Calculated properties

HSE gives lithium iron(III) diphosphate (LiFeP2O7) [C2] a theoretical bandgap of 4.06 eV. Measurements on LiFeP2O7 (P21) find an optical gap of 2.58 eV (single crystal, absorption edge in optical transmission).
HSE gives Li4O6PdZr [C2] a theoretical bandgap of 3.54 eV.